{"compound": "AlB5N6", "space_group": "P3m1", "system": "at 2.5 GPa", "method": "DFT (r2SCAN)", "calculated band gap Eg [eV]": 4.0}
{"compound": "tetragonal AlPO4", "space_group": "No. 82", "method": "DFT-PBEsol", "calculated band gap Eg [eV]": 5.7, "experiment": "AlPO4 (phase not stated): optical gap 8.1 eV"}
{"compound": "rhombohedral CdHfO3", "space_group": "No. 148", "method": "DFT (r2SCAN)", "calculated band gap Eg [eV]": 3.6}
{"compound": "LaLuO3", "space_group": "Pnma", "system": "+2% biaxial strain in the (001) plane", "method": "hybrid DFT (HSE06)", "calculated band gap Eg [eV]": 6.3, "experiment": "LaLuO3 (Pnma): optical gap 5.6 eV (at an unstated temperature, on a single crystal)"}
{"compound": "hexagonal BiHAt2", "space_group": "No. 194", "method": "DD-RSH-CAM", "calculated band gap Eg [eV]": 1.2}
{"compound": "orthorhombic La3In2", "space_group": "No. 71", "system": "-2.4% biaxial strain in the (010) plane", "method": "DFT (r2SCAN)", "calculated band gap Eg [eV]": 0.0}
{"compound": "rhombohedral GeSc2STe3", "space_group": "No. 160", "system": "+0.5% biaxial strain in the (0001) plane", "method": "rVV10", "calculated band gap Eg [eV]": 0.0}
{"compound": "tetragonal SrMg2H6", "space_group": "No. 123", "system": "at 16 GPa", "method": "DD-r2SCANH", "calculated band gap Eg [eV]": 4.8}
{"compound": "monoclinic Mg6SSe2Te3", "space_group": "No. 6", "method": "PBEsol+D3(BJ)", "calculated band gap Eg [eV]": 1.8}
{"compound": "rhombohedral CaLa2HfO6", "space_group": "No. 146", "method": "revPBE0+SOC", "calculated band gap Eg [eV]": 6.9}
{"compound": "trigonal MgCd4Hg3Te8", "space_group": "No. 156", "method": "HISS", "calculated band gap Eg [eV]": 1.1}
{"compound": "monoclinic Al6P3SbAs2", "space_group": "No. 8", "method": "HSEsol", "calculated band gap Eg [eV]": 1.7}
{"compound": "orthorhombic GeSi3", "space_group": "No. 25", "method": "DFT (r2SCAN)", "calculated band gap Eg [eV]": 0.4}
{"compound": "rhombohedral Y2Sc2AlN5", "space_group": "No. 166", "method": "GW (G0W0@r2SCAN)", "calculated band gap Eg [eV]": 0.9}
{"compound": "monoclinic Hf3ZrS8", "space_group": "No. 10", "method": "hybrid DFT (HSE06)", "calculated band gap Eg [eV]": 1.3}
{"compound": "rhombohedral Mg2Hg2Se3Te", "space_group": "No. 160", "system": "+2% biaxial strain in the (11-20) plane", "method": "DFT (r2SCAN)", "calculated band gap Eg [eV]": 0.3}
{"compound": "orthorhombic FePt3B2", "space_group": "No. 42", "system": "on the lattice of FeNi3B2", "method": "hybrid DFT (HSE06)", "calculated band gap Eg [eV]": 0.0}
{"compound": "rhombohedral Cd2Hg2ZnS5", "space_group": "No. 160", "system": "+0.75% biaxial strain in the (0001) plane", "method": "hybrid DFT (HSE06)", "calculated band gap Eg [eV]": 1.2}
{"compound": "Zn2OS", "space_group": "I-42d", "system": "-1.2% biaxial strain in the (100) plane", "method": "hybrid DFT (HSE06)", "calculated band gap Eg [eV]": 2.6, "experiment": "ZnO0.5S0.5 (alloy): band gap 2.6 eV (films by pulsed laser deposition and ALD)"}
{"compound": "trigonal FrRbAg2Te2", "space_group": "No. 164", "system": "at 4.5 GPa", "method": "HISS", "calculated band gap Eg [eV]": 1.9}
{"compound": "rhombohedral Mg2Cd4ZnSe7", "space_group": "No. 160", "method": "hybrid DFT (HSE06)", "calculated band gap Eg [eV]": 1.9}
{"compound": "monoclinic Ta6C5", "space_group": "No. 12", "method": "HSEsol", "calculated band gap Eg [eV]": 0.0}
{"compound": "trigonal CSi3", "space_group": "No. 156", "method": "hybrid DFT (HSE06)", "calculated band gap Eg [eV]": 0.0}
{"compound": "chalcopyrite ZnGeAs2", "space_group": "I-42d", "system": "+1.2% biaxial strain in the (110) plane", "method": "hybrid DFT (HSE06)", "calculated band gap Eg [eV]": 0.9, "experiment": "unstrained ZnGeAs2 (I-42d): band gap 1.15 eV"}